LiSb4Te7 (P-3m1), wavelength: 750, thickness: 10; r2SCAN+rVV10, from the optical spectrum; Drude plasma energy ħω_p 1.69 eV
tetragonal LaPd4Te2 (P42/mnm); r2SCAN; calculated bandgap 0.0 eV
hexagonal Ti5Si3 (P63/mcm); r2SCAN; electrical resistivity due to phonon scattering at room temperature in the direction of highest conductivity (r²SCAN plus any spin-orbit coupling correction) 30.72 μΩ·cm
rhombohedral DyAgO2 (R-3m); r2SCAN; calculated density 7.62 g cm⁻³; E_compound − E_competing phases 1 meV atom⁻¹
MgRuSn2 (Cmcm); r2SCAN; bulk modulus K 93 GPa
tetragonal ordered ZnTe0.8S0.2 (I-4); r2SCAN+rVV10; calculated density 5.53 g cm⁻³; E_compound − E_competing phases 22 meV atom⁻¹; atomization energy per atom 2.75 eV atom⁻¹
monoclinic SrGeO3 (P21/c); HSE06; calculated bandgap 5.1 eV [lab value: SrGeO3 (cubic perovskite, Pm-3m): band gap 2.8 eV]
monoclinic Nb6C5 (C2/m); r2SCAN; intrinsic resistivity at 300 K 35 μΩ·cm
monoclinic Be2Sn2As3P (30-1) (C2); r2SCAN+rVV10; specific surface energy 1.1 J/m2
monoclinic GdMoO4Cl (C2/m); Boltzmann equation in the hybrid HSE06 (remark: without scattering by spins); max-to-min anisotropy ratio of the phonon thermal conductivity at room temperature from HSE06 BTE calculations 1.27; lowest directional lattice thermal conductivity at room temperature from the Boltzmann transport equation with HSE06 1.74 W/mK; HSE06-BTE ⟨κl⟩ at room temperature 1.90 W/mK
rhombohedral ordered Ta1.5Nb1.5Sn (R32); r2SCAN; calculated density 11.82 g cm⁻³; E_compound − E_competing phases 7 meV atom⁻¹; atomization energy per atom 6.36 eV atom⁻¹; DOS at the Fermi level 1.44 per eV per atom
tetragonal MgIn2SnAs4 (I-42m); HSE06 with spin-orbit coupling where it matters, over all directions; CBM effective mass 0.07 m_0
monoclinic Ba(BF4)2 (C2/m); r2SCAN+rVV10; atomic volume 12 Å^3/atom [lab value: volume 12.61 Å³/atom (200 K, diffraction)]
orthorhombic GdFeO3 (Pnma); r2SCAN+U (remark: the magnetic order is undecided); highest magnetic moment on any atom 6.85 Bohr magnetons; magnetic polarization J 0.00 T; lowest energy among non-FM spin configurations, referenced to FM -113 meV per magnetic atom [lab value: saturation magnetisation 0.0094 T (orthoferrite, weak net moment)]
triclinic Tl2GeS3 (P-1); r2SCAN+rVV10; calculated bandgap 1.7 eV [lab value: band gap 2.3 eV]
ZnSc2O4 spinel; HSE06; net spin moment 0.0 μB per atom